Computed values

TaWMoAs3 [#146] (at the lattice parameters of TaWMoP3) was studied in DFT-PBEsol, where its resistivity from phonons at 300 K (in the basal plane) equals 17.70 μΩ cm, its resistivity from phonons at 300 K (along c) equals 8.623 μΩ cm, its electron-phonon coupling constant λ equals 0.266 and its electrons' mean free path at 300 K equals 8.931 nm.
Within DFT-PBEsol, BaMgPt2Al [#119] is found to have a bulk modulus of 83 GPa.
SnGe [P63mc] was studied in PET-OMAD-S (machine-learned potential), where its volume equals 28.5 Å³/atom.
YAuAg [#63] was studied in vdW-DF3-opt2, where its density of states within about 0.2 eV of the Fermi level equals 0.624 states/eV per atom.
Within DFT (LDA), ScInS2 [#166] is found to have a formation energy of -1.55 eV/atom.
MgTi2Cu3 [#123] (at the lattice parameters of MgTi2Pd3) was studied in DFT-PBEsol, where its calculated band gap equals 0.00 eV.
Within r2SCAN+D4, Ca2In3GaTe8 [Pm] is found to have a calculated smallest direct gap of 1.330 eV.
Within DFT-PBEsol, In4NAs2Bi [#156] is found to have an elastic constant C33 of 100.7 GPa, an elastic constant C44 of 9.62 GPa, a Poisson's ratio (Hill average) of 0.373, a longitudinal speed of sound in a polycrystal of 3.350 km/s, a transverse speed of sound in a polycrystal of 1.507 km/s and an elastic Debye temperature of 169.3 K.
SrAgZn2Si2 [#164] was studied in DFT-PBEsol, where its density of states within about 0.2 eV of the Fermi level equals 0.450 states/eV per atom, its Drude plasma energy (mean over directions) equals 4.376 eV, its Drude plasma energy (in the basal plane) equals 4.225 eV, its Drude plasma energy (along c) equals 4.663 eV, its resistivity times mean free path, ρλ (mean over directions) equals 14.63 10⁻¹⁶ Ω m² and its resistivity times mean free path, ρλ (in the basal plane) equals 15.32 10⁻¹⁶ Ω m².
ordered Ba1.5Sr0.5N2Br [#1] (at the lattice parameters of Ba3SrN4I2) was studied in PET-OMat-S (machine-learned potential) (remark: without LO-TO splitting), where its highest zone-center phonon equals 1251 cm-1.
NaLaIn2Br6 [#146] was studied in PET-OMAD-S (machine-learned potential) (remark: without LO-TO splitting), where its highest zone-center phonon equals 145 cm-1.
Within vdW-DF-cx, Nb4C3N [#123] (remark: doubtful: it includes the strain energy of another functional's geometry) is found to have a formation energy of -0.80 eV/atom.
hcp Ag [P63/mmc] was studied in DFT (r2SCAN), where its lattice constant a equals 2.886 Å, its lattice constant c equals 4.795 Å, its density equals 10.36 g/cm³, its mean distance to the nearest neighbour equals 2.886 Å, its shortest distance from Ag to its first shell of neighbours equals 2.886 Å and its longest distance from Ag to its first shell of neighbours equals 2.920 Å. Measurements on it find a = 2.93, c = 4.79 Å (diffraction). Measurements on Ag (Fm-3m) find a density of 10.524 g/cm³ (293 K).
Sr2LaTaO6 [#148] was studied in DFT-PBEsol (remark: doubtful), where its hole mass (harmonic mean over directions) equals 3.120 m_e.
ordered Hf0.5Ti0.5Ir [#74] was studied in rMS-RPBEl, where its formation energy equals -0.89 eV/atom.
Within DFT (LDA), K2TlCl3 [#71] ((100) biaxial strain, ε = +0.5%) is found to have a volume of 29.0 Å³/atom.